DFT results

1. Ga3BN3As [P3m1, #156]: DFT-HSE06 minimum optical phonon frequency ω_min at the Γ point (imaginary modes negative) 50.01 cm^-1
2. Cr3Si-type V3Pt, +0.8% biaxial strain in the (001) plane: DFT-HSE06 minimum optical phonon frequency ω_min at the Γ point (imaginary modes negative) 114.8 cm^-1
3. CaAlSi [I41md]: DFT-HSE06 calculated E_gap 0.00 eV; vs measured: CaAlSi (P-6m2): band gap 0 eV (a metal, no gap)
4. RuPtCoNi5 [P4/mmm, #123]: DFT-HSE06 V/N 12.2 Å³/atom
5. LiAlSiSe4 [I-4]: PET-OMat-S (machine-learned potential) bulk modulus 26 GPa
6. BaCaSbBr [R-3m, #166]: DFT-r2SCAN lattice constant a 5.250 angstrom, lattice constant c 39.01 angstrom, ρ 4.056 g/cm3, avg. NN distance r_NN 3.210 angstrom
7. A15 niobium stannide, +1% uniaxial strain along [111]: rSCAN density of states within about 0.2 eV of the Fermi energy 1.385 states/eV per atom
8. CrMo4 [R-3m, #166]: DFT-r2SCAN lattice constant a 4.383 angstrom, lattice constant c 13.40 angstrom, ρ 9.742 g/cm3, avg. NN distance r_NN 2.669 angstrom
9. As2SSe2 [R-3m, #166], -1.5% biaxial strain in the (0001) plane: HSE06+D3(BJ) V/N 20.3 Å³/atom
10. YAlN2 [P3m1, #156]: HSE06@PBE calculated E_gap 2.84 eV
11. SrPd2Sb [R-3m, #166]: DFT-r2SCAN density of states within about 0.2 eV of the Fermi energy 0.428 states/eV per atom, mean carrier speed at the Fermi energy 6.126 10⁵ m/s, direction-averaged Drude plasma frequency 4.834 eV, basal-plane Drude plasma energy ħω_p 5.842 eV, Drude plasma energy ħω_p along the c axis 1.354 eV, (ρλ)_avg over directions 16.71 10⁻¹⁶ Ω m²
12. W2CoPt [Pmm2, #25]: AM05 formation enthalpy -0.10 eV/atom